{"formula": "CrMoN2", "sg": "P-3m1", "xc": "GGA-PBE", "remark": "doubtful", "ΔE_f [eV per atom]": -0.45}
{"formula": "Hf3ZrS6Se2", "sg": "Pm", "xc": "LDA", "remark": "doubtful: the gap is so narrow that the bands may be inverted", "harmonic mean of the directional hole effective masses [m_e]": 0.478}
{"formula": "PbSnSSe", "sg": "Pmm2", "xc": "LDA", "remark": "without LO-TO splitting", "highest optical phonon frequency at Γ [1/cm]": 143}
{"formula": "WTa5Cr2N8", "sg": "Cm", "case": "on the lattice of WMo5Cr2N8", "xc": "GGA-PBEsol", "total magnetic moment per atom [μ_B/atom]": 0.04}
{"formula": "Ni4GeSi3", "sg": "Pm", "xc": "PW91", "remark": "doubtful: it includes the strain energy of another functional's geometry", "ΔE_f [eV per atom]": -0.40}
{"formula": "HfTaTe4", "case": "nanosheet", "xc": "GGA-PBEsol", "DOS near E_F (about ±0.2 eV) [states/eV per atom]": 0.496}
{"formula": "α-SnTe", "experiment": "SnTe (rock salt, Fm-3m): zone-centre TO phonon = 3.2 meV (4 K)", "xc": "GGA-PBEsol", "remark": "without LO-TO splitting", "highest optical phonon frequency at Γ [1/cm]": 32}
{"formula": "BaCaTi2O6", "sg": "P4/mmm", "case": "(110) biaxial strain, ε_∥ = +4.5%, ε_⊥ = 0", "xc": "r²SCAN", "remark": "doubtful", "harmonic mean of the directional hole effective masses [m_e]": 1.269}
{"formula": "wurtzite CdS", "sg": "P63mc", "case": "+1% uniaxial strain along [11-20]", "experiment": "CdS (F-43m): highest zone-centre phonon = 246 cm⁻¹ (film, 4.1 nm, 100 K, in situ resonant Raman)", "xc": "GGA-PBEsol", "remark": "without LO-TO splitting", "highest optical phonon frequency at Γ [1/cm]": 295}
{"formula": "Fe2IrNi3B6", "sg": "Amm2", "xc": "SevenNet-0 (machine-learned potential)", "remark": "doubtful: it relaxed to a cell whose proportions differ from the given one's by over 8%", "ΔE_f [eV per atom]": -0.28}
{"formula": "ScBiFe2O6", "sg": "R3", "case": "magnetic ordering: ferromagnetic", "xc": "vdW-DF-cx", "total magnetic moment per atom [μ_B/atom]": 0.60}
{"formula": "SiSn", "sg": "Cm", "xc": "PET-OMat-S (machine-learned potential)", "V/N [Å3/atom]": 27.5}
{"formula": "hexagonal FeSe", "sg": "P63/mmc", "case": "-0.75% biaxial strain in the (0001) plane", "xc": "LDA", "total magnetic moment per atom [μ_B/atom]": 1.06}
{"formula": "PbSi5C3Ge3", "sg": "P3m1", "case": "+0.75% uniaxial strain along [1-100]", "xc": "GGA-PBEsol", "avg. transverse strain ε_T [%]": -0.168}
{"formula": "NbP2O6", "sg": "Pbca", "xc": "SevenNet-l3i5 (machine-learned potential)", "V/N [Å3/atom]": 13.6}
{"formula": "InGaY2N4", "sg": "P-42m", "case": "biaxially strained by -1.5% in the (100) plane", "xc": "GGA-PBE", "theoretical direct band gap [eV]": 0.469}
{"formula": "Li9P2N", "sg": "R-3m", "case": "biaxially strained by +1.5% in the (10-10) plane", "xc": "optB86b-vdW", "remark": "doubtful", "effective mass of electrons [m_e]": 0.39}
{"formula": "Pb2Ge5Si5", "sg": "Pm", "xc": "MACE-MPA-0 (machine-learned potential)", "B_0 [GPa]": 62}
{"formula": "WSe2", "case": "nanosheet, lattice fixed to that of PtSe2", "xc": "PET-MAD-S 1.6 (machine-learned potential)", "remark": "without LO-TO splitting", "highest optical phonon frequency at Γ [1/cm]": 234}
{"formula": "Al2ScInN4", "sg": "P2/m", "case": "uniaxially strained by +0.8% along [001]", "xc": "r²SCAN", "theoretical electronic band gap [eV]": 2.29}
{"formula": "B2 PdIn", "xc": "GGA-PBE", "DOS near E_F (about ±0.2 eV) [states/eV per atom]": 0.341, "mean Fermi speed [10⁵ m/s]": 10.63}
{"formula": "SbVSe2Te2", "sg": "P2/m", "xc": "PBE+D3(BJ)", "V/N [Å3/atom]": 25.4}
{"formula": "Ga4TeSe2S", "sg": "P3m1", "xc": "PBE+D3", "V/N [Å3/atom]": 25.8}
{"formula": "CdSn3Te4", "sg": "P-43m", "xc": "SevenNet-l3i5 (machine-learned potential)", "V/N [Å3/atom]": 45.2}
{"formula": "HfMoO5", "sg": "C2", "xc": "PET-MAD-S 1.6 (machine-learned potential)", "V/N [Å3/atom]": 12.3}
{"formula": "PdCuSn2", "sg": "P3m1", "xc": "MACE-MPA-0 (machine-learned potential)", "polycrystalline shear modulus in the Voigt-Reuss-Hill approximation [GPa]": 22.98, "Young's modulus (Voigt–Reuss–Hill average) [GPa]": 63.00, "elastic constant C11 [GPa]": 101.7, "elastic constant C12 [GPa]": 79.84, "elastic constant C13 [GPa]": 57.30, "elastic constant C33 [GPa]": 140.3}
{"formula": "CoFe", "sg": "P-3m1", "experiment": "CoFe (Pm-3m): volume = 11.66 Å³/atom (diffraction)", "xc": "MEAM (force field)", "V/N [Å3/atom]": 11.4}
{"formula": "IrMn", "sg": "C2/m", "case": "biaxially strained by +0.75% in the (001) plane", "xc": "GGA-PBEsol", "DOS near E_F (about ±0.4 eV) [states/eV per atom]": 0.905, "largest local spin magnetic moment μ_spin [μB]": 2.692, "ΔE vs. the undeformed cell [meV per atom]": 1.665, "mean biaxial stress (tension positive) [GPa]": 3.271}
{"formula": "In6PAs2Sb3", "sg": "Pm", "xc": "PET-MAD-S 1.6 (machine-learned potential)", "polycrystalline shear modulus in the Voigt-Reuss-Hill approximation [GPa]": 22.81, "Young's modulus (Voigt–Reuss–Hill average) [GPa]": 59.36}
{"formula": "Pb2HfNbO6", "sg": "P4/mmm", "xc": "r²SCAN", "remark": "doubtful: it includes the strain energy of another functional's geometry", "ΔE_f [eV per atom]": -2.51}
{"formula": "SrLaFe3O7", "sg": "Cmm2", "xc": "PBE+U", "V/N [Å3/atom]": 15.2}
{"formula": "Al3Ga2P4As", "sg": "R3m", "xc": "GFN1-xTB (tight binding)", "V/N [Å3/atom]": 21.9}